DFT results

HSEsol+SOC run on trigonal CuInSb (space group P3m1, trigonal), on the lattice of AuInSb finished: theoretical band gap = 0.00 eV
evGW0@r2SCAN run on Tl2Ga2S3Te (space group P3m1), at 2 GPa finished: theoretical band gap = 0.68 eV
HSE06 run on chalcopyrite BeSiN₂ finished: theoretical band gap = 4.87 eV
PBEsol run on monoclinic BaAs₂ (space group C2/c, monoclinic) finished: theoretical band gap = 0.00 eV
HSE06 run on tetragonal Ti₄TaCu₃ (space group P4/mmm, tetragonal) finished: theoretical band gap = 0.00 eV
r2SCAN+D3(BJ)-ATM run on trigonal VTiSiC₃ (space group P3m1, trigonal), at 3 GPa finished: theoretical band gap = 0.00 eV
optB88-vdW run on tetragonal CsMgAs (space group P4/nmm, tetragonal) finished: theoretical band gap = 1.19 eV
HSE12s run on HgO (space group P3221), +4.5% biaxial strain in the (11-20) plane finished: theoretical band gap = 2.81 eV [lab value: unstrained HgO (montroydite, Pnma): band gap = 1.9 eV]
PBEsol run on orthorhombic Mn₂OsSi (space group Pmmm, orthorhombic), on the lattice of Mn2FeSi finished: theoretical band gap = 0.00 eV
PBEsol+D3(BJ) run on trigonal Sr₃SSe₂ (space group P-3m1, trigonal) finished: theoretical band gap = 2.00 eV
LDA run on tetragonal Pt₅AlGa (space group P4/mmm, tetragonal) finished: theoretical band gap = 0.00 eV
r2SCAN+rVV10 run on trigonal GeSb₄Se₇ (space group P-3m1, trigonal), +1.5% shear strain between [1-100] and [0001] finished: theoretical band gap = 0.21 eV
LAK run on cubic IrGe₂ (space group Fm-3m, cubic) finished: theoretical band gap = 0.00 eV
PBEsol+DMFT run on defect chalcopyrite MnGa₂Se₄ finished: theoretical band gap = 1.92 eV [lab value: optical gap = 2.5 eV (at 298 K, from a Tauc plot of absorption, on a single crystal)]
B3LYP run on GeSi3O8 (space group C2/m) finished: theoretical band gap = 6.41 eV
HSE06 run on Y3Ni2Ag (space group P4/mmm) finished: theoretical band gap = 0.00 eV
CAM-B3LYP run on SrAl4S7 (space group C2/c) finished: theoretical band gap = 6.84 eV
HSE06 run on orthorhombic BaCu₂HfS₄ (space group I222, orthorhombic), -2.4% uniaxial strain along [100] finished: theoretical band gap = 2.41 eV
evGW@r2SCAN run on Y2ScCu3O6 (space group C2/m) finished: theoretical band gap = 4.23 eV
GLLB-SC run on trigonal ordered Ga₀.₅Al₀.₅N (space group P3m1, trigonal), at 9 GPa finished: theoretical band gap = 4.99 eV
AM05 run on orthorhombic Tl₃NbO₄ (space group Imm2, orthorhombic) finished: theoretical band gap = 2.55 eV
r2SCAN0 run on tetragonal ordered AlP₀.₅As₀.₅ (space group P-4m2, tetragonal), -2% biaxial strain in the (110) plane finished: theoretical band gap = 2.85 eV
PBEsol run on LiCaP (space group P63/mmc) finished: theoretical band gap = 0.98 eV
HSE06 run on tetragonal LiHg₂TlSe₄ (space group I-42m, tetragonal) finished: theoretical band gap = 0.84 eV
HSE06 run on Ta2Mo2C3 (space group R3m) finished: theoretical band gap = 0.00 eV
TPSS run on monoclinic PtSeBr₂ (space group P2₁/m, monoclinic), on the lattice of PtTeBr2 finished: theoretical band gap = 1.14 eV
HSE06 run on orthorhombic Li₃H₂F (space group Immm, orthorhombic) finished: theoretical band gap = 5.59 eV
WC run on tetragonal NaHgSbTe₄ (space group I-4, tetragonal) finished: theoretical band gap = 0.73 eV
r²SCAN run on cubic Cu (space group Fm-3m, cubic), +2% uniaxial strain along [110] finished: theoretical band gap = 0.00 eV [lab value: unstrained Cu (Fm-3m): band gap = 0 eV (a metal, no gap)]
r2SCAN+D3(BJ) run on Y2CuZnAs2O2 (space group P-4m2), +2.4% biaxial strain in the (110) plane finished: theoretical band gap = 0.00 eV
r²SCAN run on hexagonal RbY₂TlS₄ (space group P-6m2, hexagonal), on the lattice of RbY2TlSe4 finished: theoretical band gap = 2.34 eV
HSE06 run on monoclinic LuSe₂ (space group C2/m, monoclinic) finished: theoretical band gap = 2.30 eV